DFT results

ordered TiGe₀.₅Si₁.₅ (C222), +2.4% uniaxial strain along [001] / MACE-MPA-0 (machine-learned potential) / volume: 14.8 Å^3/atom
In₂BAs₃ (P3m1), +0.5% uniaxial strain along [0001] / DFT (PBE) / DOS near EF (about ±0.2 eV): 0.066 states/eV per atom
Al4SbAs3 (P-43m), +2.25% biaxial strain in the (001) plane / PBE0 / calculated direct gap Eg,dir: 1.944 eV
VNbCSi (R3m) / r2SCAN+D3(BJ) / DOS near EF (about ±0.2 eV): 0.902 states/eV per atom / average Fermi velocity: 3.527 10⁵ m/s
CaLiSb (P4/nmm) / hybrid DFT (HSE06) / calculated direct gap Eg,dir: 1.516 eV
Ge₂Bi₃SbTe₈, 2D slab / DFT (PBE) / ionization potential (IP): 5.03 eV
InAlP2 (P-4m2), -1% biaxial strain in the (001) plane / GW (G₀W₀@PBE) / calculated Eg: 2.18 eV [observed: In0.5Al0.5P (zincblende random alloy, F-43m): smallest direct gap 2.6 eV (film, low-temperature optical absorption)]
ordered Cd₀.₆Zn₀.₄S₀.₆Se₀.₄ (Cm), +1.12% shear strain between [001] and [010] / PET-OMAD-S (machine-learned potential) / strain energy: 0.166 meV atom⁻¹ / stress in shear: 0.200 GPa
VRuO₄ (P2₁/c), on the lattice of RuNbO4 / DFT (PBEsol) / DOS near EF (about ±0.4 eV): 0.866 states/eV per atom / spin polarisation in the vicinity of the Fermi level: 13.09 % / maximum local spin moment: 0.800 Bohr magnetons
V₄TiSi₃ (I4/mcm), +2.4% biaxial strain in the (001) plane / DFT (PBE) / strain energy: 17.91 meV atom⁻¹ / mean biaxial stress (tension positive): 8.929 GPa
ReSn₃S₈ (P6̄m2) / LDA (VWN) / DOS near EF (about ±0.4 eV): 0.232 states/eV per atom
face-centered cubic cobalt metal / LAK / volume: 11.6 Å^3/atom [observed: volume 11.13 Å³/atom (diffraction)]
Cu₃AgCo (I4mm), +1.6% biaxial strain in the (001) plane / PET-OMat-S (machine-learned potential) / strain energy: 1.991 meV atom⁻¹ / mean biaxial stress (tension positive): 1.481 GPa
LaCr2BO6 (R32) / DFT (PBE) (remark: not the ground state) / density: 5.394 g/cm3 / average distance from each atom to its closest neighbor: 1.758 Å / lattice parameter a: 5.061 Å / length of lattice vector c: 14.56 Å / ⟨dNN⟩ (Cr site, 6-fold coordination): 2.055 Å
InGa6AlN8 (Pm), +1% biaxial strain in the (010) plane / PET-OMat-S (machine-learned potential) / strain energy: 2.562 meV atom⁻¹ / mean biaxial stress (tension positive): 3.393 GPa
anatase titania, +1.6% biaxial strain in the (100) plane, other dimensions held / DFT (r2SCAN) / calculated direct gap Eg,dir: 2.805 eV [observed: unstrained TiO2 (anatase, I41/amd): smallest direct gap 3.5 eV]